Compound	Space group	Case	Method	Remark	E_form [eV atom⁻¹]	observed
Al₂Ga₂P₃As	P3m1	-	PET-OMat-S (machine-learned potential)	-	-0.48	-
LaScO3	R-3c	-	MACE-MPA-0 (machine-learned potential)	-	-3.66	-
BeZn₃TeS₃	Ima2	-	PET-MAD-S 1.6 (machine-learned potential)	-	-0.87	-
RuCuAl3	I4mm	-	WC	doubtful: it includes the strain energy of another functional's geometry	-0.42	-
MgSnO₃	R32	-	DFT-LDA	doubtful: it includes the strain energy of another functional's geometry	-2.43	-
Ge₂Sn₃ZnO₆	P4mm	-	DFT-LDA	doubtful: it includes the strain energy of another functional's geometry	-1.47	-
Sr₂MnMoO₆	I4/m	-	GGA-PBEsol	doubtful	-2.51	-
HfTaS₃Se	Cm	-	rev-vdW-DF2	-	-1.33	-
V₄Os₃Co	P4/mmm	-	GGA-PBEsol	-	-0.20	-
NpNi₂Pb₂	I4/mmm	-	PET-OMat-S (machine-learned potential)	-	0.27	-
Mg₂SiO₄	C2/m	-	MACE-MPA-0+D3(BJ) (machine-learned potential)	-	-2.83	Mg2SiO4 (Pnma): formation enthalpy -2177 kJ/mol (298 K, Kubaschewski's thermochemical tables)
Mn₃Se₄	Fd3̄m	-	optPBE-vdW	not the ground state	-0.41	-
RuNi₃Cu₃Al	R3m	-	optPBE-vdW	doubtful: it includes the strain energy of another functional's geometry	0.00	-
C₆H₁₈B₃Cl₆N₃Si₃	R3c	-	rVV10	-	-0.62	-
La₅SeP₄	R3̄m	-	r²SCAN	-	-1.96	-
Sc₂InGaO₆	R3	R3 ordered phase, 67% dissimilar pairs	MACE-MPA-0 (machine-learned potential)	-	-2.67	-